Benchmark for Gd(NO3)(OH)2 (P21)

### Volume
| source | value | notes |
|---|---|---|
| LDA | 9.24 Å³/atom | calculated |
| BLYP | 11.14 Å³/atom | calculated |
| optB86b-vdW | 9.99 Å³/atom | calculated |
| PBEsol | 9.89 Å³/atom | calculated |
| r2SCAN | 10.06 Å³/atom | calculated |
| rev-vdW-DF2 | 10.04 Å³/atom | calculated |
| HSE06 | 10.35 Å³/atom | calculated |
| optB88-vdW | 10.08 Å³/atom | calculated |
| PBE0 | 10.33 Å³/atom | calculated |
| vdW-DF3-opt2 | 9.93 Å³/atom | calculated |
| PBE | 10.66 Å³/atom | calculated |
| B3LYP | 10.68 Å³/atom | calculated |
| rVV10 | 10.14 Å³/atom | calculated |
| r2SCAN+D3 | 9.86 Å³/atom | calculated |
| experiment | 10.11 Å³/atom | 296 K, diffraction |